Computed values

RbAgO2 (Pmmm) by N12 → lowest optical phonon frequency at Γ (imaginary shown as negative) 71.32 1/cm
Ba2Sr2As2O (I4/mmm) by DFT (r2SCAN) (remark: without LO-TO splitting) → maximum zone-center phonon frequency (no LO-TO splitting) 318 1/cm
cubic Co1 Si1 V1 (No. 216), (001) in-plane biaxial strain of +0.8% by DFT (r2SCAN) → atomic volume 13.1 Å³ per atom; vs experimental value: unstrained Co1 Si1 V1 (Pnma): volume = 12.23 Å³/atom (293 K, diffraction)
tetragonal Rh2 Sc1 Si2 (No. 139) by HISS → calculated energy band gap 0.00 eV
Lu2InSe (R-3m) by DFT-PBEsol → mean ρ0 × λ over crystal directions 18.31 10⁻¹⁶ Ω m², basal-plane ρλ 17.45 10⁻¹⁶ Ω m², ρ × λ parallel to the c axis 20.30 10⁻¹⁶ Ω m², ν_VRH 0.289, longitudinal sound speed in the polycrystalline material 3.597 km s⁻¹, polycrystalline transverse sound velocity 1.960 km s⁻¹
cubic Ag1 Mg1 Pt1 Zr1 (No. 216) by EAM (force field) → atomic volume 18.6 Å³ per atom
Sr4Au4Bi3Sb (P-43m) by MGGAC → calculated energy band gap 0.00 eV
orthorhombic Al1 Ga5 P4 Sb2 (No. 25), (001) in-plane biaxial strain of +1.5% by hybrid DFT (HSE06) → atomic volume 23.4 Å³ per atom